GePd2Sb (Pmc2_1) by DFT (PBEsol) → enthalpy of formation -0.4 eV per atom
HgMgSe4Zn2 (P3m1) by AM05 → harmonic mean of the directional hole effective masses 0.200 m0
wurtzite-kesterite silver zinc tin sulfide, biaxially strained by +1.5% in the (001) plane, cell otherwise fixed by DFT (PBEsol) → energy difference ΔE with respect to the unstrained lattice 4.423 meV atom⁻¹, average in-plane stress (σxx + σyy)/2 (tensile > 0) 2.054 GPa
AuS3Sb (Cmc2_1) by r²SCAN+D3(BJ) → harmonic mean of the directional hole effective masses 1.522 m0
CaGe2Rh2 (I4/mmm) by hybrid DFT (HSE06) → average DOS within approximately ±0.2 eV of the Fermi level 0.222 states/eV per atom
AgPt3 (Pmmm) by hybrid DFT (HSE06) → average DOS within approximately ±0.2 eV of the Fermi level 0.712 states/eV per atom
BiK2S3SeY (Pm) by hybrid DFT (HSE06) → calculated electronic band gap 2.7 eV
CoFeGaV (F-43m), biaxially strained by +1.6% in the (001) plane by DFT (PBEsol) → softest optical mode frequency at q = 0 (negative if unstable) 197.4 cm^-1
AsSc2Te (P6_3/mmc), biaxially strained by -3% in the (0001) plane by DFT (PBEsol) → atomic volume 21 Å^3/atom
delta-Al3Pd2, biaxially strained by -1% in the (11-20) plane by hybrid DFT (HSE06) → softest optical mode frequency at q = 0 (negative if unstable) 149.2 cm^-1
CdHgMn2S3Se (Pm), fixed Zn2CdHgS3Se cell by hybrid DFT (HSE06) → magnetic moment per atom 1.2 Bohr magnetons per atom
hexagonal vanadium disilicide, shear strain of +2.25% between the [11-20] and [1-100] directions by LDA (VWN) → average DOS within approximately ±0.2 eV of the Fermi level 0.582 states/eV per atom
AgHfPd2 (I4/mmm) by PET-OMat-S (machine-learned potential) → enthalpy of formation -0.6 eV per atom
LaSSeTl (R3m) by GW (G₀W₀@r²SCAN) → calculated electronic band gap 2.7 eV
SrCaMnSeO6 (I-4) by DFT (r2SCAN) (remark: not the ground state) → calculated density 5.180 g/cm³, mean nearest-neighbor separation 2.042 Å, unit cell dimension a 5.412 Å, lattice parameter c 7.827 Å, Sr–neighbour distance averaged over the 12 closest atoms 2.738 Å, Ca–neighbour distance averaged over the 12 closest atoms 2.732 Å
Co3Zn (P4/mmm) by MACE-MPA-0 (machine-learned potential) → enthalpy of formation 0.0 eV per atom
CoMnZn4 (P4/mmm), [100] axis strained uniaxially by -1% by PET-OMat-S (machine-learned potential) → softest optical mode frequency at q = 0 (negative if unstable) 71.30 cm^-1
CdMgSe3Zn (Cm) by r²SCAN+rVV10 → atomic volume 26 Å^3/atom
Bi2MgO6 (P-31m) by DFT (PBEsol) → calculated lowest direct band-gap energy E_dir 0.286 eV [observed: Bi2MgO6 (P42/mnm): band gap = 1.8 eV (approximate, n-type conducting)]
AsHgP (R3m) by DFT (PBEsol) → atomic volume 24 Å^3/atom
La3O2S (P-3m1) by DFT (PBEsol) (remark: without LO-TO splitting) → highest Γ-point phonon frequency 314 cm^-1
sodium disulfide (R3m) by hybrid DFT (HSE06) → atomic volume 23 Å^3/atom [observed: NaS (R-3m): volume = 26.23 Å³/atom (diffraction)]
AuBaLaO4 (I4mm), fixed BaLaCuO4 cell by WC → average DOS within approximately ±0.2 eV of the Fermi level 0.320 states/eV per atom
BaMgBO3F (P-6) by r²SCAN+D3(BJ)-ATM → softest optical mode frequency at q = 0 (negative if unstable) 137.6 cm^-1, average high-frequency dielectric constant 2.713, n∞ (orientational average) 1.647, birefringence (ne − no) -0.025